Simulation summary

cubic LiScC (F-43m) by DFT-PBEsol (remark: doubtful) → static permittivity 18.6
TiAg (Pmma), +2.4% biaxial strain in the (010) plane by LAK → density of states within about 0.2 eV of the Fermi level 0.669 states/eV per atom, mean Fermi velocity 4.058 10⁵ m/s, spin polarisation near the Fermi level 3.72 %, largest spin moment on one atom 1.048 μB
tetragonal HfPtPdAu (I-4m2) by r2SCAN+rVV10 → density of states within about 0.2 eV of the Fermi level 0.272 states/eV per atom, mean Fermi velocity 6.967 10⁵ m/s
hexagonal FeTe (P63/mmc) by rev-vdW-DF2 → net moment 1.12 μB per atom
tetragonal LiBa4CuC2O10 (I-42m) by r2SCAN0 → computed smallest direct gap 4.433 eV
NbW3 (P4/mmm) by PET-MAD-S 1.6 (machine-learned potential) → lowest optical phonon at the zone centre (negative if imaginary) 130.1 cm⁻¹
orthorhombic ordered Ga0.75Al0.25P0.25As0.75 (Pmm2), (001)-plane biaxial strain: -3% by PET-OMAD-S (machine-learned potential) → volume 21.4 Å³ per atom
hexagonal Y3CuSnS7 (P63), (0001)-plane biaxial strain: +1% by DFT-r2SCAN (remark: without LO-TO splitting) → top optical phonon 390 cm⁻¹
monoclinic InGa3As3N (Pm), [001] axis strained uniaxially by +2.4% by PET-MAD-S 1.6 (machine-learned potential) → energy relative to the unstrained cell 4.210 meV/atom, uniaxial stress, positive in tension 2.720 GPa
hexagonal YRuZn (P-6m2) by DFT-PBEsol → energy of formation -0.22 eV per atom
orthorhombic IrCoSi2 (Pmn21) by PET-OMat-S (machine-learned potential) → energy of formation -0.59 eV per atom
cubic NO2 (Im-3), at a pressure of 4 GPa by r2SCAN+D3(BJ) → computed band gap 3.04 eV
cubic Ba2AlNbO6 (Fm-3m) by OFR2 (remark: doubtful) → hole mass (harmonic mean over directions) 1.222 m_e
rhombohedral ordered Cd0.5Hg0.5S (R3m) by DFT-PBEsol (remark: doubtful: the gap is so narrow that the bands may be crossed or inverted) → computed band gap 0.10 eV
CaZn2GeSi (I-4m2) by DFT-PBEsol → volume 18.3 Å³ per atom
AuAg2Sn2Sb (R-3m) by DFT-HSE06 (remark: doubtful: it includes the strain energy of another functional's geometry) → energy of formation 0.22 eV per atom
TaMoPd10 (C2/m) by PET-OMat-S (machine-learned potential) → bulk modulus 176 GPa
Ag2ZnGeSe2Te2 (C2) by r2SCAN+SOC → volume 27.6 Å³ per atom
hexagonal Ti2Te (P63/mmc) by PET-OMAD-S (machine-learned potential) → energy of formation -0.35 eV per atom
LiCuZn2 (Immm) by PET-OMat-S (machine-learned potential) → shear modulus (Hill average) 32.77 GPa, Young's modulus (Hill average) 86.06 GPa, highest zone-centre vibration of the computed cell 397.5 cm⁻¹, Poisson's ratio (Hill average) 0.313, longitudinal speed of sound in a polycrystal 4.364 km/s, transverse speed of sound in a polycrystal 2.276 km/s
WRh3 (Pm-3m) by DFT (LDA) → bulk modulus 338 GPa
triclinic Mn3HgTe4 (P1), +3% [010] uniaxial strain, lateral dimensions fixed by HSE12s → computed band gap 1.82 eV
tetragonal In3AuBi4 (I-42m) by DFT-PBEsol → elastic constant C33 48.62 GPa, elastic constant C44 8.88 GPa, Poisson's ratio (Hill average) 0.448
hexagonal YSF (P-6m2) by DFT (LDA) → computed band gap 1.47 eV
Mg3NSb (Pm-3m), at 15 GPa by DFT-PBEsol → volume 14.3 Å³ per atom
cubic RbNa2P (Fm-3m) by PBEsol on HSE06 bands+SOC → electron mobility at 300 K (mean over directions) 271.4 cm²/(V s)
trigonal RaCd2Sb2 (P-3m1), at a pressure of 6 GPa by HISS+SOC → computed band gap 0.79 eV
γ-InSe (R3m), [1-100] axis strained uniaxially by -3% by DFT (LDA) → energy relative to the unstrained cell 4.701 meV/atom, uniaxial stress, positive in tension -1.773 GPa
monoclinic ordered Cd0.25Zn0.75S0.75Te0.25 (Cm) by DFT-PBEsol → shear modulus (Hill average) 24.29 GPa, Young's modulus (Hill average) 64.36 GPa, Poisson's ratio (Hill average) 0.325, longitudinal speed of sound in a polycrystal 4.370 km/s, transverse speed of sound in a polycrystal 2.225 km/s
Ruddlesden-Popper Ba2SnO4 (I4/mmm), [001] axis strained uniaxially by -0.5% by rigid-ion Morse (force field) → volume 16.3 Å³ per atom [lab value: unstrained Ba2SnO4 (I4/mmm): volume = 16.17 Å³/atom (diffraction)]
chalcopyrite CuAlS2, at a pressure of 4 GPa by DFT-PBEsol → lattice constant a 5.184 Å, lattice constant c 10.34 Å, density 3.698 g/cm³, mean distance to the nearest neighbour 2.241 Å, shortest distance from Al to its first shell of neighbours 2.240 Å, longest distance from Al to its first shell of neighbours 2.240 Å [lab value: CuAlS2 (chalcopyrite, I-42d) at ambient pressure: a = 5.323, c = 10.44 Å (298 K), density = 3.47 g/cm³]
Au2Ag8InSb (C2/m), at 2.5 GPa by DFT-PBEsol (remark: doubtful) → density of states within about 0.4 eV of the Fermi level 0.243 states/eV per atom